Computed values

PET-OMAD-S (machine-learned potential) gives MgSr₃Se₄ (Pm3̄m, #221) a volume per atom of 27.9 A^3/atom.

r2SCAN+D3(BJ)-ATM predicts that Zr₂CN (P4/mmm, #123) has a volume per atom of 12.5 A^3/atom.

r2SCAN+rVV10 gives TiHfSe₄ (C2/m, #12) a volume per atom of 23.7 A^3/atom.

PBE gives SnSe2 (Fd-3m) a volume per atom of 28.0 A^3/atom. In experiments on SnSe2 (P-3m1), the volume is 25.64 Å³/atom (diffraction).